{"formula": "orthorhombic Ba3Co4Al17", "sg": "Cmmm", "xc": "r²SCAN", "V/N [Å3/atom]": 19.1}
{"formula": "tetragonal Cs4Ta3VN8", "sg": "P-4", "xc": "r²SCAN", "V/N [Å3/atom]": 20.6}
{"formula": "Ti3Co4Be7Si", "sg": "Immm", "xc": "r²SCAN", "V/N [Å3/atom]": 10.4}
{"formula": "tetragonal Hg4Zn3BeSe8", "sg": "P-4", "xc": "r²SCAN+rVV10", "V/N [Å3/atom]": 24.6}
{"formula": "AsSe2", "sg": "C2/m", "xc": "r²SCAN+rVV10", "V/N [Å3/atom]": 26.9}
{"formula": "triclinic YBiSc2(BO3)4", "sg": "P-1", "xc": "r²SCAN", "V/N [Å3/atom]": 11.2}
{"formula": "tetragonal Fe3NiAl4", "sg": "P4/mmm", "xc": "r²SCAN", "V/N [Å3/atom]": 12.2}
{"formula": "Zr7Sn15TaMoO48", "sg": "P1", "xc": "r²SCAN", "V/N [Å3/atom]": 12.2}
{"formula": "hexagonal Ir2CuC", "sg": "P63/mmc", "case": "nonmagnetic calculation", "xc": "r²SCAN", "V/N [Å3/atom]": 11.8}
{"formula": "Sr2LaSb3O11", "sg": "Pn-3", "xc": "r²SCAN", "V/N [Å3/atom]": 13.6}
{"formula": "TaFeP", "sg": "Pnma", "xc": "r²SCAN+rVV10", "V/N [Å3/atom]": 12.3}
{"formula": "GaPO4", "sg": "Pna21", "observed": "GaPO4 (P3121): volume 12.60 Å³/atom (173 K, diffraction)", "xc": "HSE06", "V/N [Å3/atom]": 17.4}
{"formula": "monoclinic HgCd3Zn2Te2Se4", "sg": "Pm", "xc": "r²SCAN+rVV10", "V/N [Å3/atom]": 28.3}
{"formula": "orthorhombic NbInB", "sg": "Cmcm", "xc": "r²SCAN+rVV10", "V/N [Å3/atom]": 15.8}
{"formula": "orthorhombic Ta29AsN50", "sg": "Amm2", "xc": "r²SCAN", "V/N [Å3/atom]": 12.8}
{"formula": "orthorhombic AgAlI4", "sg": "Pnma", "xc": "r²SCAN+rVV10", "V/N [Å3/atom]": 38.2}
{"formula": "tetragonal Er5Pd2Au", "sg": "P4/ncc", "xc": "r²SCAN", "V/N [Å3/atom]": 23.9}
{"formula": "CaLa7Bi7TeO32", "sg": "P2", "xc": "r²SCAN", "V/N [Å3/atom]": 14.6}
{"formula": "tetragonal YNi3P3", "sg": "I4/mmm", "xc": "r²SCAN", "V/N [Å3/atom]": 14.5}
{"formula": "ScS", "sg": "P63/mmc", "observed": "ScS (Fm-3m): volume 17.23 Å³/atom (diffraction)", "xc": "r²SCAN+rVV10", "V/N [Å3/atom]": 17.6}
{"formula": "orthorhombic Ba2CdAs2", "sg": "Cmc21", "observed": "volume 32.18 Å³/atom (150 K, diffraction)", "xc": "r²SCAN", "V/N [Å3/atom]": 32.9}
{"formula": "monoclinic K2VSeO5F", "sg": "P21/c", "xc": "r²SCAN", "V/N [Å3/atom]": 17.8}
{"formula": "RbCaH3", "sg": "Pm-3m", "observed": "volume 18.80 Å³/atom (diffraction)", "xc": "r²SCAN+rVV10", "V/N [Å3/atom]": 18.1}
{"formula": "cubic Fr2O", "sg": "Fm-3m", "xc": "r²SCAN+rVV10", "V/N [Å3/atom]": 33.2}